[HISS] SrPt3Al2 (space group P6/mmm) (remark: without LO-TO splitting): top zone-centre optical mode = 381 1/cm
[HISS] c-boron nitride, +3.6% uniaxial strain along [001] (remark: without LO-TO splitting): top zone-centre optical mode = 1088 1/cm; vs lab value: unstrained BN (zinc blende (cubic), F-43m): highest zone-centre phonon = 1056 cm⁻¹ (Raman scattering)
[DFT-PBEsol] rhombohedral Ga4InAl2N7 (gallium indium aluminum nitride) (space group R3m) (remark: without LO-TO splitting): top zone-centre optical mode = 732 1/cm
[HSE12s] RbTlI2O6 (space group Pm), on the lattice of KRbI2O6 (remark: without LO-TO splitting): top zone-centre optical mode = 857 1/cm
[DFT-PBEsol] tetragonal La-Au-Ga compound La3AuGa2 (space group P4/mmm), -1.5% biaxial strain in the (001) plane (remark: without LO-TO splitting): top zone-centre optical mode = 132 1/cm
[hybrid DFT (HSE06)] InGaBi2 (space group P3m1) (remark: without LO-TO splitting): top zone-centre optical mode = 181 1/cm
[hybrid DFT (HSE06)] Zn2PbO4 (space group Fd-3m), on the lattice of Ni2PbO4 (remark: without LO-TO splitting): top zone-centre optical mode = 697 1/cm
[HSE06+D3(BJ)] InSbS3 (space group Cmc21), -1.2% uniaxial strain along [010] (remark: without LO-TO splitting): top zone-centre optical mode = 334 1/cm